Computed values

Crystal, Space group, System, Theory, Average volume per atom [Å^3/atom], experiment
ScGaN2, P-4m2, -, r²SCAN, 12.9, -
TiHfSi2, P2_1/m, +1.6% biaxial strain in the (001) plane, CHGNet 0.3.0 (machine-learned potential), 16.3, -
2H-tungsten disulfide, P6_3/mmc, -, rVV10, 18.6, volume = 17.68 Å³/atom (diffraction)
modderite (cobalt arsenide), -, -, PET-OMat-S (machine-learned potential), 13.4, volume = 13.52 Å³/atom (diffraction)
NiO, R-3m, +1% uniaxial strain along [11-20], PET-OMat-S (machine-learned potential), 9.5, unstrained NiO (Fm-3m): volume = 9.12 Å³/atom (diffraction)
CaC2-type lanthanum dicarbide, -, at 2 GPa, SevenNet-0 (machine-learned potential), 16.8, LaC2 (I4/mmm) at ambient pressure: volume = 16.95 Å³/atom (diffraction)
cubic SrTiO3, Pm-3m, -1% uniaxial strain along [110], PET-OMat-S+D3(BJ) (machine-learned potential), 11.9, unstrained SrTiO3 (Pm-3m): volume = 11.91 Å³/atom (diffraction)
NbTa2C3, C2/m, +0.8% uniaxial strain along [001], GGA-PBE, 11.3, -
cubic Laves phase TaBe2, -, at 3 GPa, r²SCAN, 11.3, -
ZnFe3Na4As4, Pmm2, +1% uniaxial strain along [100], PET-OMat-S (machine-learned potential), 19.0, -
HgSiNP, P3m1, -1.5% uniaxial strain along [11-20], GGA-PBE, 17.6, -
AlGaNSb, Pmm2, -, GGA-PBEsol, 18.3, -
Ag3Au, Cmmm, -, MACE-MPA-0 (machine-learned potential), 17.9, -
PbTiO3 (lead titanate), Amm2, -, DFT-LDA, 11.9, "PbTiO3 (P4mm): volume = 12.62 Å³/atom (298 K, diffraction)"
Al5PAs4, R3m, -, GFN1-xTB (tight binding), 21.6, -
NiRu, R-3m, +2% biaxial strain in the (0001) plane, GGA-PBE, 12.8, -
NaBiS2, R-3m, +0.75% biaxial strain in the (0001) plane, GGA-PBE, 24.6, -
ZnO, P42/mnm, -, PET-OMAD-S (machine-learned potential), 12.3, "ZnO (P63mc): volume = 11.90 Å³/atom (293 K, diffraction)"
PdCoFe2, P4/mmm, -3.6% biaxial strain in the (001) plane, PET-OMat-S (machine-learned potential), 12.4, -
Pb2ZrTiO6 (PZT 50/50), R3m, -, GGA-PBEsol, 13.3, -
W4Se7S, Cm, -2% biaxial strain in the (001) plane, PBE+D3(BJ), 18.9, -
Cd3Pb3S2Se4, P4mm, -1.6% biaxial strain in the (110) plane, GGA-PBE, 25.5, -
B2 PtTi, -, at 6 GPa, PW91+SOC, 15.6, PtTi (Pm-3m) at ambient pressure: volume = 16.26 Å³/atom (diffraction)
orthorhombic tridymite (silica), C222_1, -, PBEsol+D3, 13.3, volume = 15.08 Å³/atom (diffraction)
GaIn2P2Sb, P3m1, -, r²SCAN, 26.7, -
Fe2GaSb, P21, -0.8% biaxial strain in the (001) plane, SevenNet-0 (machine-learned potential), 14.4, -
L12 AuNi3, -, -, GGA-PBEsol, 12.0, -
Nb2TaHfN4, P3m1, -, r²SCAN, 11.1, -
Al2InSb3, I-4m2, -, DFT-LDA, 30.3, -
SiGe, P-6m2, at 2 GPa, GGA-PBE, 21.5, -
Sc2InAlO6, R3, R3 order with 54% unlike pairs, MACE-MPA-0+D3(BJ) (machine-learned potential), 11.1, -
Hf2Ge, I4/mcm, +1.5% biaxial strain in the (100) plane, GGA-PBE, 19.9, -